compound, space group, case, theory, remark, result, expt.
cubic lithium sulfide(110) surface, -, slab thickness = 8.1 Å, PBE, -, calculated energy band gap 3.60 eV, -
Si4C3Ge, Cm, "(010) surface, 8.1 Å film", PBE+D3, doubtful: it includes the strain energy of another functional's geometry, specific surface energy 1.11 J/m2, -
cubic PbGe(110) surface, #216, slab thickness = 4.5 Å, PBE, -, IP 4.33 eV, -
Bi2TeSe, P3m1, -, PET-MAD-S 1.6+D3(BJ) (machine-learned potential), -, bulk modulus K 31 GPa, -
Ti₂AlN MAX phase, -, "O_N center, 1 of 8 replaced", PBEsol, -, substitutional energy -1.12 eV, -
tetragonal GdPd₂P₂, #139, -, PBE, -, lattice parameter along the a axis 4.121 angstrom; length of lattice vector c 9.941 angstrom, "a = 4.08, c = 9.86 Å (ThCr2Si2-type tetragonal, 300 K, powder XRD)"
WMo3N4, P-6m2, "(11-20) surface, 7.1 Å film", PBEsol, -, specific surface energy 2.76 J/m2, -
Mg2CdHg2S2Te3, Cm, "(010) surface, 4.4 Å film", HSE06, -, calculated minimum direct energy gap 2.948 eV, -
tellurium-I, -, -, LDA, -, lattice parameter along the a axis 4.280 angstrom; length of lattice vector c 5.943 angstrom; ρ_calc 6.742 g/cm^3; mean nearest-neighbour distance 2.911 angstrom; shortest interatomic distance d_min 2.911 angstrom, "a = 4.457, c = 5.929 Å (selenium type, hexagonal), density 6.25 g/cm³ (hexagonal-rhombohedral)"
WTi3O8, Cmmm, "Bi substituting for Ti (site 1 of 2), 1 in 6", PBE, doubtful, electronic density of states near the Fermi level (within about 0.4 eV) 0.345 states/eV per atom; electron spin polarization in an energy window around E_F 38.38 %; cell spin magnetic moment 2.741 Bohr magnetons, -
monoclinic ordered In₀.₅Ga₀.₅N, #12, -, GFN1-xTB (tight binding), -, G_VRH 64.44 GPa; aggregate Young's modulus Y (VRH) 164.1 GPa; isotropic Poisson ratio (VRH) 0.273; polycrystalline longitudinal sound velocity 5.421 km/s; transverse acoustic velocity v_T in polycrystalline form 3.030 km/s; Debye temperature (elastic) 431.9 K, -
monoclinic Ni₃Sn₄(001) surface, #12, slab thickness = 9.9 Å, LDA, -, mean nearest-neighbour distance 2.513 angstrom; height difference between the highest and lowest nuclei in the film 8.048 angstrom; shortest interatomic distance d_min 2.440 angstrom, -
monoclinic silver aluminum telluride, #6, "Cd_Ag center (site 3 of 4), Cd doping level: 12.5%", PBE, -, electronic density of states near the Fermi level (within about 0.4 eV) 0.467 states/eV per atom, -
monoclinic Al₈C₃Ge₃, #8, -, PET-MAD-S 1.6 (machine-learned potential), -, cell volume per atom 16.1 A^3/atom, -
orthorhombic Au₂AgSn(001) surface, #63, slab thickness = 9.9 Å, r2SCAN+D3(BJ), doubtful, electronic density of states near the Fermi level (within about 0.2 eV) 0.321 states/eV per atom, -
orthorhombic Ti₃CN₂(001) surface, #71, slab thickness = 9.0 Å, r²SCAN, -, electronic density of states near the Fermi level (within about 0.2 eV) 0.461 states/eV per atom, -
tetragonal RuIr(110) surface, #123, slab thickness = 5.7 Å, PBEsol, doubtful: it includes the strain energy of another functional's geometry, specific surface energy 3.65 J/m2, -
rhombohedral Bi₇SbTe₁₂, #160, -, PBE+D3(BJ), -, "energy of mixing ΔE_mix (reference states: Bi₂Te₃ and Sb₂Te₃, both in space group R-3m) 0.882 meV/atom", -
trigonal Zr₂NbC₂N, #164, -, PBE, doubtful: it includes the strain energy of another functional's geometry, heat of formation -1.14 eV/atom, -
karrooite (MgTi2O5), Cmcm, "(001) surface, 5.1 Å film", PBEsol, -, calculated energy band gap 2.69 eV, bulk MgTi2O5 (Cmcm): band gap 3.6 eV (298 K)
diamond (carbon), -, "(110) face, 8.8 Å layer with hydrogen surface passivation", HSE06@PBE, -, EA 0.82 eV, -
Al2Ge2O7, C2/c, "(001) surface, 9.1 Å film", r2SCAN+rVV10, -, calculated minimum direct energy gap 4.101 eV, -
antifluorite diiridium phosphide(111) surface, -, slab thickness = 6.5 Å, PBE, -, mean nearest-neighbour distance 2.379 angstrom; height difference between the highest and lowest nuclei in the film 4.584 angstrom; shortest interatomic distance d_min 2.377 angstrom, -
α-PbO2-type silica, -, "V_O⁰ center, silicon-rich, 24 atoms/cell", PBE, -, defect formation energy 2.36 eV, -